With r2SCAN+rVV10, we obtain for Rb8Zr6GeBr20 (Fm-3m) a Ge 4p PDOS per atom integrated over occupied states of 2.9, a DOS-weighted average of E − E_VBM over occupied Ge 4p states of -3.91 eV, a Br 4p PDOS per atom integrated over occupied states of 5.5 and a DOS-weighted average of E − E_VBM over occupied Br 4p states of -4.92 eV. With HSE06 hybrid DFT, we obtain for Al2PuCmO6 (Cm) a calculated E_gap of 3.10 eV. Calculations on ZnMn6P4 (P-6m2, hexagonal) with r2SCAN meta-GGA yield a calculated E_gap of 0.00 eV. Calculations on PuGd2O6 (Immm, orthorhombic) with r2SCAN+U yield a modulus of the Gd atomic spin moment with SO coupling of 6.82 μB, a modulus of the Pu atomic spin moment with SO coupling of 2.18 μB and a total spin mag. moment incl. SO coupling of 15.86 μB per formula unit. Calculations on MnZr2Ge2 (P4/mbm, tetragonal) with r2SCAN meta-GGA yield a 4d-projected local density of states at the Fermi level per eV per zirconium atom of 0.89, a 3d-projected local density of states at the Fermi level per eV per manganese atom of 0.93, a 4s-projected local density of states at the Fermi level per eV per germanium atom of 0.006 and a 4p-projected local density of states at the Fermi level per eV per germanium atom of 0.090. Calculations on LaCa2S3 (Immm, orthorhombic) with r2SCAN meta-GGA (remark: metallic, and in good metals electrons carry most of the heat) yield a Pugh's ductility index (B/G) of 1.59, a longitudinal sound velocity vL of 5.86 km/s, a shear-wave speed cs of 3.43 km/s, an average sound velocity of 3.80 km/s, a ΘD of 392 K and a theoretical minimum κL of 0.85 W/mK. With r2SCAN shifted to the HSE06 gap, we obtain for HgLaO2Br (P21/m, monoclinic) a n (E ∥ b, λ = 589 nm) of 2.11, a refractive index (589 nm, nearly ⊥ ab plane) of 2.13 and a refractive index for 589 nm light polarised at an angle of 5° to the a-axis of 2.22. With r2SCAN meta-GGA, we obtain for Os2RbO6 (Fd-3m, cubic) (remark: With all its spins parallel, the crystal lies 56 meV per spin above this order in r2SCAN, which is far less than in the model. So its spins don't follow the model, and none of these values can be relied on) a TCW of -861 K. Calculations on Al7Ag2La3 (R-3m, rhombohedral) with r2SCAN meta-GGA (remark: metallic, and in good metals electrons carry most of the heat) yield a Pugh's ductility index (B/G) of 1.57, a longitudinal sound velocity vL of 5.23 km/s, a shear-wave speed cs of 3.07 km/s, an average sound velocity of 3.40 km/s, a ΘD of 367 K and a theoretical minimum κL of 0.83 W/mK. Calculations on Ir7Co (Fm-3m, cubic) with r2SCAN meta-GGA yield a V/N of 13.9 Å3/atom. Calculations on CsTe2O6 (Fd-3m, cubic) with r2SCAN meta-GGA yield a second-order elastic constant C11 of 215 GPa, a second-order elastic constant C12 of 72.6 GPa and a second-order elastic constant C44 of 54.4 GPa. Calculations on CdBaAsI (R-3m, rhombohedral) with r2SCAN+rVV10 yield a calculated E_gap of 0.86 eV. With r2SCAN meta-GGA, we obtain for Tc2Y2O7 (Fd-3m, cubic) a calculated minimum direct band gap of 1.54 eV. Calculations on GdCu2InO4 (P-3m1) with r2SCAN shifted to the HSE06 gap yield a calculated optical absorption onset relative to Eg of 0.73 eV, an optical absorption edge at 10 μm⁻¹ (direct transitions only) of 4.22 eV, an optical absorption coefficient for vertical transitions at a wavelength of 589 nm of 0.0080 per μm and an ideal solar cell efficiency for a 0.5 μm thick absorber with direct absorption only of 9.8 %. With HSE06 hybrid DFT, we obtain for C19H12ClF3O3 (P-1, triclinic) a calculated E_gap of 2.86 eV. Calculations on CrBa2O4 (P21/m, monoclinic) with r2SCAN+U shifted to the HSE06 gap yield a refractive index n (λ → ∞) of 1.93, an optical dielectric constant of 3.74, an index of refraction n for 589 nm light of 1.98, a long-wavelength birefringence of 0.087, a birefringence Δn at 589 nm of 0.102 and an Abbe value of 26. Calculations on V3Cr2Ni (P4/mmm) with r2SCAN meta-GGA yield a Vzz at the Cr nucleus of 0.66 ×10²¹ V/m², an EFG asymmetry (Cr) of 0.00, a Cr quadrupolar coupling constant CQ (absolute value) of 2.40 MHz, a highest Cr NQR frequency of 1.20 MHz, a Vzz at the Ni nucleus of -1.54 ×10²¹ V/m² and an EFG asymmetry (Ni) of 0.00. With r2SCAN meta-GGA, we obtain for Au2CuTa (P4mm, tetragonal) a Ta 5d PDOS per atom integrated over occupied states of 4.1, a tantalum 5d band centre (filled states only, Fermi level at zero) of -2.45 eV, a Cu 3d PDOS per atom integrated over occupied states of 9.7, a copper 3d band centre (filled states only, Fermi level at zero) of -3.20 eV, an Au 5d PDOS per atom integrated over occupied states of 9.7 and a gold 5d band centre (filled states only, Fermi level at zero) of -4.80 eV. With r2SCAN meta-GGA, we obtain for YNi2Tl (Pmma) a shortest Ni–Ni distance of 2.47 Å, a shortest Y–Ni bond length of 2.64 Å and a shortest Ni–Tl bond length of 2.66 Å. With r2SCAN meta-GGA, we obtain for Rh3Sc (I4/mmm, tetragonal) a Vzz at the Sc nucleus of 0.05 ×10²¹ V/m², an EFG asymmetry (Sc) of 0.00, a Sc quadrupolar coupling constant CQ (absolute value) of 0.260 MHz and a highest Sc NQR frequency of 0.056 MHz. Calculations on SnBaAs2 (I4/mcm, tetragonal) with r2SCAN+rVV10 yield a threshold photon energy ħω_ib for interband absorption of 1.51 eV, a solar absorptance at zero transmittance of 62 %, a visible light transmittance of a 10 nm film of 31 %, a spectral extent of optical hyperbolicity of 0.00 eV and an average imaginary part of the interband relative permittivity (800–2500 nm) of 0.21. With r2SCAN meta-GGA, we obtain for Au5Pd4Fe (C2/m, monoclinic) an E_f of -0.07 eV atom⁻¹. Calculations on In2TlKBr4 (P2/m, monoclinic) with r2SCAN + SOC yield a VB spin splitting of 0.00 meV, a valence-band spin-splitting constant of 0.00 eV Å, a spin splitting of the conduction band of 0.00 meV and a conduction-band spin-splitting coefficient α of 0.00 eV Å. Calculations on C4H6O3S2 (P21/c, monoclinic) with r2SCAN+rVV10 yield a V/N of 11.0 Å3/atom. Experiment gives it a volume of 11.58 Å³/atom (150 K, diffraction).